Experiment gives unstrained GaTe (C2/m) a volume of 29.94 Å³/atom (diffraction). Within MACE-MPA-0 (machine-learned potential), rock-salt GaTe (space group Fm-3m) (+0.75% uniaxial strain along [001]) is found to have a V/N of 26.1 A^3/atom.